formula  symmetry  case  functional  remark  calculated E_g [eV]  lab value
Zr6IrSb2  P-62m  -  HSE06  -  0.00  -
La1 P2 Ru2 (101)  I4/mmm  3.8 Å thick  r²SCAN  -  0.00  bulk La1 P2 Ru2 (I4/mmm): band gap = 0 eV (a metal, no gap)
Mn2 S4 Ti1 (010)  C2/m  8.2 Å thick  HSE06  -  0.00  -
Hf1 Sb2 Sc1 Ti2  I4mm  -  TM  -  0.00  -
Al6 Cu3 Ni1  Amm2  -  HSE06  -  0.00  -
As3 Bi1 Pd4 (010)  Imm2  6.0 Å thick  HSE06  -  0.00  -
L12 MnPd3 (111)  Pm-3m  4.4 Å thick  HSE06  -  0.00  -
ordered InP0.5As0.25Sb0.25 (11-20)  P3m1  4.3 Å thick  HSE06  -  2.42  -
Bi2 Sb2 Te3 (11-20)  R-3m  6.6 Å thick  PBEsol+D3(BJ)  -  0.00  -
L21 ScCu2Al (110)  -  6.5 Å thick  AM05  -  0.00  -
SrMgSe2  R-3m  (10-10) surface, 9.5 Å film  LDA  doubtful: the cells may differ in a second way, such as a distortion that only some of them made, so their differences needn't come from the stated change  0.84  -
Pt8 Ti1 (100)  I4/mmm  8.3 Å thick  GGA-PBEsol  -  0.00  -
Ti2Rh4Ni2B  I4/mmm  -  HSE06  -  0.00  -
Co2 Ir3 W1 (110)  C2/m  5.1 Å thick  HSE06  -  0.00  -
Cu2 Ga1 Y2 (010)  C2/c  10.8 Å thick  HSE06  -  0.00  -
Cs1 H3 Na2 (010)  Immm  9.5 Å thick  HSE06  -  3.91  -